Simulation summary

[PBEsol+SOC] PtSi (space group Pnma), in the PuSi lattice: density of states within about 0.4 eV of the Fermi level = 0.460 states/eV per atom
[GGA-PBEsol] NiRu5Si6 (space group C2/m), ε_[010] = -2%, uniaxial: volume = 12 Å³/atom
[LDA] Rb2Al2As2O (space group C2/m): mean electron mass = 0.33 m_e
[GGA-PBEsol] Ag (space group Im-3m): volume = 17 Å³/atom; vs experimental value: Ag (Fm-3m): volume 17.05 Å³/atom (293 K, diffraction)
[GGA-PBEsol] eta-Mn3N2, ferromagnetic (100) planes stacked antiferromagnetically: net moment = 0.0 μB/atom
[GGA-PBEsol] HgAg2SiS3Te (space group Cm), biaxially strained by +1% in the (010) plane: volume = 24 Å³/atom
[r²SCAN] Sn2Au2Y (space group P4/nmm): density of states within about 0.2 eV of the Fermi level = 0.294 states/eV per atom
[r²SCAN] Sn2GePb (space group I-42d), ε_[001] = +0.75%, uniaxial: volume = 33 Å³/atom